Calculated properties

At the DFT-r2SCAN level, Ag2ZnGeTe4 (space group I-4) (remark: without LO-TO splitting) shows a highest phonon wavenumber at q = 0 (without LO–TO splitting) of 214 cm⁻¹.

According to DFT-PBEsol, orthorhombic InAl2N3 (space group Imm2) (+2.4% biaxial strain in the (001) plane) (remark: without LO-TO splitting) has a highest phonon wavenumber at q = 0 (without LO–TO splitting) of 692 cm⁻¹.

At the r²SCAN+D3(BJ) level, rhombohedral Li2HfI6 (space group R-3) (remark: without LO-TO splitting) shows a highest phonon wavenumber at q = 0 (without LO–TO splitting) of 240 cm⁻¹.

According to DFT-r2SCAN, zircon-type bismuth vanadium tetraoxide (+3% uniaxial strain along [001]) (remark: without LO-TO splitting) has a highest phonon wavenumber at q = 0 (without LO–TO splitting) of 871 cm⁻¹. In the lab, unstrained BiVO4 (I41/amd) shows a highest zone-centre phonon of 858 cm⁻¹ (Raman).

At the rigid-ion Morse (force field) level, cubic ordered Ba0.25Sr0.75O (space group Pm-3m) (+2% biaxial strain in the (001) plane) (remark: without LO-TO splitting) shows a highest phonon wavenumber at q = 0 (without LO–TO splitting) of 450 cm⁻¹.

According to rVV10, Sn2TeSe4S2 (space group C2) (remark: without LO-TO splitting) has a highest phonon wavenumber at q = 0 (without LO–TO splitting) of 263 cm⁻¹.

According to HISS, orthorhombic ordered BeTe0.75Se0.25 (space group Amm2) (+3% biaxial strain in the (010) plane) (remark: without LO-TO splitting) has a highest phonon wavenumber at q = 0 (without LO–TO splitting) of 518 cm⁻¹.

According to PET-MAD-S 1.6 (machine-learned potential), Sr2Hg4AlInSi2 (space group C2) (remark: without LO-TO splitting) has a highest phonon wavenumber at q = 0 (without LO–TO splitting) of 303 cm⁻¹.

According to rVV10, hexagonal PbHgSSe (space group P63mc) (at 1 GPa) (remark: without LO-TO splitting) has a highest phonon wavenumber at q = 0 (without LO–TO splitting) of 203 cm⁻¹.

At the r²SCAN+D3(BJ) level, monoclinic ordered As2Se1.5Te1.5 (space group Cm) (-1% biaxial strain in the (100) plane) (remark: without LO-TO splitting) shows a highest phonon wavenumber at q = 0 (without LO–TO splitting) of 237 cm⁻¹.

At the DFT (LDA) level, cubic CaMgZnAl (space group F-43m) (at 1.5 GPa) (remark: without LO-TO splitting) shows a highest phonon wavenumber at q = 0 (without LO–TO splitting) of 276 cm⁻¹.

At the DFT-HSE06 level, tetragonal TiNbGa6 (space group P4/mmm) (remark: without LO-TO splitting) shows a highest phonon wavenumber at q = 0 (without LO–TO splitting) of 285 cm⁻¹.